First-principles data

InScAl2O6 (P21/c, No. 14), +0.5% isotropic strain within the (001) plane by GGA-PBE -> frequency of the lowest Γ-point optical mode (negative values denote imaginary frequencies) -70.00 cm^-1
ordered W0.5Mo0.5S2 (Pm, No. 6), -1.2% isotropic strain within the (001) plane by GGA-PBEsol -> computed VBM–CBM gap 0.00 eV [measured: unstrained W0.5Mo0.5S2 (alloy, P63/mmc): band gap = 1.4 eV (photoluminescence at ambient conditions)]
ordered Ge0.5Si0.5O2 (C2221, No. 20), +1.2% [010]/[100] shear strain by GGA-PBEsol -> direction-averaged hole mass mh (harmonic mean) 2.646 m_0, energy relative to the unstrained structure 0.160 meV per atom, shear stress 0.322 GPa
MoPtSe4 (P2/m, No. 10) by r2SCAN+rVV10 -> density of states N(E) averaged over approximately EF ± 0.2 eV 0.593 states/eV per atom
MnFeNi2 (C2/m, No. 12), +1% uniaxial deformation along [100] by GGA-PBE (remark: not the ground state) -> distance from manganese to the furthest atom in its first coordination sphere 2.550 Å, ⟨ε⊥⟩ -0.170 %
CdSbAlS4 (I-4), at 1.5 GPa by PET-OMat-S (machine-learned potential) -> average volume per atom 25.1 Å^3/atom
AuCu3-type LaBi3 by PBE+D3 -> bulk elastic modulus 54 GPa
ordered Cd0.5Hg0.5S0.5Te0.5 (P3m1, No. 156), -1% isotropic strain within the (0001) plane by Stillinger-Weber (force field) -> energy relative to the unstrained structure 1.638 meV per atom, average of the two in-plane principal stresses (tension taken as positive) -0.899 GPa
Na2CaSnO4 (C2/m, No. 12), +1.6% isotropic strain within the (010) plane by HSE06@PBE -> computed VBM–CBM gap 3.63 eV
ordered MoSe0.5S1.5, 2D slab, +2.4% uniaxial strain along the shortest lattice vector, other dimensions fixed by Stillinger-Weber (force field) -> energy relative to the unstrained structure 5.152 meV per atom, uniaxial stress (tension positive) 2.310 N/m
Er2CuAl3 (R-3m, No. 166), -1.6% uniaxial deformation along [0001] by DFT-LDA -> a-axis length 5.440 Å, cell parameter along the c axis 12.47 Å, density 7.464 g/cc, ⟨dNN⟩ 2.746 Å, minimum distance from Cu to its nearest neighbors 2.606 Å, distance from copper to the furthest atom in its first coordination sphere 2.606 Å
TaNb2VO10 (Pm, No. 6) by WC -> computed VBM–CBM gap 1.74 eV
Hf3Si3N8 (P-6, No. 174) by vdW-DF2 -> direction-averaged hole mass mh (harmonic mean) 3.617 m_0
scandium aluminate (Cm, No. 8), +1% isotropic strain within the (100) plane by rigid-ion Morse (force field) -> energy relative to the unstrained structure 1.202 meV per atom, average of the two in-plane principal stresses (tension taken as positive) 1.691 GPa
cesium strontium bromide (Pm-3m, No. 221), at the lattice parameters of CsCaBr3 by GGA-PBEsol -> Hill-averaged Poisson ratio 0.345
Pb3ZrTi2O9 (P4mm) by LAK (remark: doubtful: it includes the strain energy of another functional's geometry) -> ΔHf -2.73 eV per atom
SrGa2 (P6/mmm), -4.5% uniaxial strain along [1-100] by optB88-vdW -> density of states N(E) averaged over approximately EF ± 0.2 eV 0.431 states/eV per atom, avg. Fermi velocity vF 5.719 10⁵ m/s, stress along the uniaxial loading direction (positive for tension) -5.185 GPa
HfTaC2 (P4/mmm, No. 123) by AM05 -> average volume per atom 11.5 Å^3/atom
TaRuCoAl (P4mm, No. 99), 4 GPa by DFT-LDA -> density of states N(E) averaged over approximately EF ± 0.2 eV 0.571 states/eV per atom, avg. Fermi velocity vF 3.383 10⁵ m/s
ordered AlSb0.8As0.2 (R3m, No. 160) by GGA-PBEsol -> average volume per atom 28.0 Å^3/atom
ZnAl2 (I4/mmm), at 4 GPa by PET-OMat-S (machine-learned potential) -> average volume per atom 15.3 Å^3/atom
YSc2GaN4 (R3m, No. 160) by GGA-PBE -> me* 0.34 m_0
ordered In0.8Al0.2P0.4Sb0.6 (Imm2, No. 44) by r²SCAN -> distance from aluminum to the furthest atom in its first coordination sphere 2.666 Å
CoFe3B4 (Pm, No. 6), -1.2% isotropic strain within the (010) plane by GGA-PBE -> a-axis length 3.923 Å, length of lattice vector b 3.008 Å, cell parameter along the c axis 5.304 Å, density 7.157 g/cc, ⟨dNN⟩ 1.954 Å, minimum distance from B to its nearest neighbors 1.809 Å
CaCo2Ge2 (I4/mmm, No. 139) by DFT-LDA -> ΔHf -0.59 eV per atom
α-tungsten disilicide, -0.75% uniaxial deformation along [100] by WC -> average volume per atom 13.4 Å^3/atom [measured: unstrained WSi2 (I4/mmm): volume = 13.48 Å³/atom (diffraction)]
indium monosulfide (C2/m, No. 12) by PBE+D3 (remark: doubtful: it relaxed to a cell whose proportions differ from the given one's by over 8%) -> bulk elastic modulus 32 GPa
BaCuTeF (P4/nmm) by GGA-PBEsol -> me* 0.33 m_0
HfGeSi2O8 (P3, No. 143) by MACE-MPA-0 (machine-learned potential) (remark: without LO-TO splitting) -> top zone-centre optical mode 1098 cm^-1
TiNb2MoN4 (P-3m1, No. 164), -1.5% isotropic strain within the (0001) plane by GGA-PBEsol -> lattice strain perpendicular to the (0001) planes 0.707 %
Ge7C (R3, No. 146) by SevenNet-l3i5 (machine-learned potential) -> C44 17.16 GPa
ScInSe3 (I-4m2), +3% biaxial strain in the (001) plane by PET-OMAD-S (machine-learned potential) -> average volume per atom 27.0 Å^3/atom